DFT results

La<sub>2</sub>MnO<sub>4</sub> (#138) by PBE+U => a-axis lattice constant 5.833 angstrom, cell parameter along the c axis 12.37 angstrom
Hf3Ge2 (P4/mbm), +3.6% uniaxial strain along [110] by DFT-r2SCAN => a-axis lattice constant 7.219 angstrom, cell parameter along the c axis 3.656 angstrom, volumetric mass density 11.88 g/cm^3, nearest-neighbor distance averaged over all atoms 2.726 angstrom, shortest Hf–neighbor distance in the first coordination shell 2.711 angstrom, longest Hf bond length in the first coordination shell 2.864 angstrom; vs experimental value: unstrained Hf3Ge2 (U3Si2 type, P4/mbm): a = 7.06, c = 3.72 Å
Ru<sub>8</sub>CuAl<sub>7</sub> (#139) by DFT-r2SCAN => a-axis lattice constant 8.425 angstrom, cell parameter along the c axis 5.946 angstrom, volumetric mass density 8.348 g/cm^3, nearest-neighbor distance averaged over all atoms 2.567 angstrom, shortest Al–neighbor distance in the first coordination shell 2.577 angstrom, longest Al bond length in the first coordination shell 2.597 angstrom
CaRh<sub>2</sub> (#227), under an applied pressure of 2.5 GPa by DFT-PBE => a-axis lattice constant 7.515 angstrom, volumetric mass density 7.697 g/cm^3, nearest-neighbor distance averaged over all atoms 2.810 angstrom, shortest Rh–neighbor distance in the first coordination shell 2.657 angstrom, longest Rh bond length in the first coordination shell 2.657 angstrom, relative volume change -1.906 %; vs experimental value: CaRh2 (Fd-3m) at ambient pressure: a = 7.525 Å (experimental value quoted from Wood and Compton)
AlB<sub>2</sub>N<sub>3</sub> (#42) by rev-vdW-DF2 => a-axis lattice constant 6.307 angstrom, b lattice parameter 8.166 angstrom, cell parameter along the c axis 4.690 angstrom, volumetric mass density 2.492 g/cm^3, nearest-neighbor distance averaged over all atoms 1.518 angstrom
Ba<sub>2</sub>ZnAsBi (#46) by DFT-PBE => a-axis lattice constant 6.930 angstrom, b lattice parameter 7.164 angstrom, cell parameter along the c axis 14.05 angstrom, volumetric mass density 5.943 g/cm^3, nearest-neighbor distance averaged over all atoms 2.970 angstrom, shortest Bi–neighbor distance in the first coordination shell 2.905 angstrom
tetragonal SrZrO3 (I4/mcm) by DFT-PBE => a-axis lattice constant 5.815 angstrom, cell parameter along the c axis 8.403 angstrom, volumetric mass density 5.303 g/cm^3, nearest-neighbor distance averaged over all atoms 2.210 angstrom, shortest Sr–neighbor distance in the first coordination shell 2.633 angstrom, longest Sr bond length in the first coordination shell 2.908 angstrom; vs experimental value: a = 5.85, c = 8.295 Å (tetragonal, high-temperature form, above 900 C), density 5.3 g/cm³ (tetragonal perovskite, 1173 K, theoretical density)
WMoSe2Te2 (P-6m2), -2.4% biaxial strain in the (0001) plane by rev-vdW-DF2 => a-axis lattice constant 3.336 angstrom, cell parameter along the c axis 13.71 angstrom, volumetric mass density 8.708 g/cm^3, nearest-neighbor distance averaged over all atoms 2.629 angstrom, shortest W–neighbor distance in the first coordination shell 2.710 angstrom, longest W bond length in the first coordination shell 2.710 angstrom
WMoO<sub>6</sub> (#11), under an applied pressure of 8 GPa by DFT-PBE => a-axis lattice constant 6.564 angstrom, b lattice parameter 5.261 angstrom, cell parameter along the c axis 6.564 angstrom, volumetric mass density 5.741 g/cm^3, nearest-neighbor distance averaged over all atoms 1.804 angstrom, longest O bond length in the first coordination shell 1.889 angstrom
TaWTe<sub>8</sub> (#89), uniaxial [001] strain of -1% by DFT-PBE => a-axis lattice constant 6.627 angstrom, cell parameter along the c axis 6.802 angstrom, volumetric mass density 7.703 g/cm^3, nearest-neighbor distance averaged over all atoms 2.845 angstrom, shortest Ta–neighbor distance in the first coordination shell 2.885 angstrom, longest Ta bond length in the first coordination shell 2.885 angstrom
CuO (cupric oxide) (#194), under an applied pressure of 2 GPa by PBE+D3(BJ) => a-axis lattice constant 3.201 angstrom, cell parameter along the c axis 16.27 angstrom, volumetric mass density 5.489 g/cm^3, nearest-neighbor distance averaged over all atoms 1.849 angstrom, shortest O–neighbor distance in the first coordination shell 1.848 angstrom, longest O bond length in the first coordination shell 1.849 angstrom; vs experimental value: CuO (monoclinic, C2/c) at ambient pressure: density 6.4 g/cm³ (298 K)
CsPbCl3 (R3m), +1% biaxial strain in the (0001) plane by DFT-PBEsol => a-axis lattice constant 8.017 angstrom, cell parameter along the c axis 9.579 angstrom, volumetric mass density 4.171 g/cm^3, nearest-neighbor distance averaged over all atoms 3.020 angstrom, shortest Cs–neighbor distance in the first coordination shell 3.858 angstrom, longest Cs bond length in the first coordination shell 4.030 angstrom; vs experimental value: unstrained CsPbCl3 (cubic perovskite, Pm-3m): density 4.168 g/cm³ (323 K, X-ray)